Computed values

* TeSe3O [P1, no. 1], at 1 gigapascals: PBEsol electron effective mass 0.60 m_0
* FeNi12Ag3 [P4/mmm, no. 123]: r²SCAN DOS near EF (about ±0.4 eV) 0.963 states/eV per atom, DOS spin polarization near EF -68.38 %, maximum site-projected spin moment 3.098 μ_B
* Mo2Co5Rh [Amm2], +3% biaxial strain in the (010) plane, other dimensions held: HSE06 magnetic moment 1.04 μB per atom
* dibarium germanate (Ba2GeO4) [P2_1/c, no. 14]: r²SCAN computed energy band gap 4.82 eV
* CmPd3 [Pm-3m, no. 221]: v2-sregTM magnetic moment 0.00 μB per atom
* MgCd6Se5Te2 [R3m, no. 160]: r²SCAN heat of formation -0.76 eV/atom
* Ta2Nb4As3Bi3 [Cm, no. 8], -1.5% equibiaxial strain in (100): r²SCAN volume 20.0 Å³ per atom
* CrV3C2N2 [P-6m2, no. 187]: MACE-MPA-0 (machine-learned potential) volume 9.1 Å³ per atom
* TlNiAlF6 [P312, no. 149], +2.4% equibiaxial strain in (0001): PBEsol+U volume 15.4 Å³ per atom
* RbNaLiNiO2 [I-4m2, no. 119]: r²SCAN magnetic moment 0.17 μB per atom
* CsAg2P [I4_1/amd, no. 141]: HSE06 computed energy band gap 1.74 eV
* CaSr3Pd [I4mm, no. 107], keeping the BaSr3Pd lattice: r²SCAN mean NN distance 2.983 angstrom, mean distance between the Ca site and its first-shell neighbors 2.856 angstrom
* strontium boride (SrB6) [Pm-3m, no. 221]: HSE06 computed minimum direct band gap 0.434 eV, polycrystalline shear modulus in the Voigt-Reuss-Hill approximation 118.3 GPa, Young's modulus E in the Hill approximation 282.6 GPa, stiffness matrix element C11 439.2 GPa, stiffness matrix element C12 11.33 GPa, stiffness matrix element C44 77.84 GPa [measured: band gap = 1.0 eV (cubic hexaboride (CaB6 type), 20 K, ARPES)]
* SiGe [P-6m2]: PET-OMat-S (machine-learned potential) volume 22.0 Å³ per atom
* rocksalt mercuric telluride, at 2 gigapascals: PBEsol volume 26.3 Å³ per atom [measured: HgTe (F-43m) at ambient pressure: volume = 33.85 Å³/atom (diffraction)]
* TiSeS [P-4m2, no. 115]: r2SCAN+D3(BJ) K0 24 GPa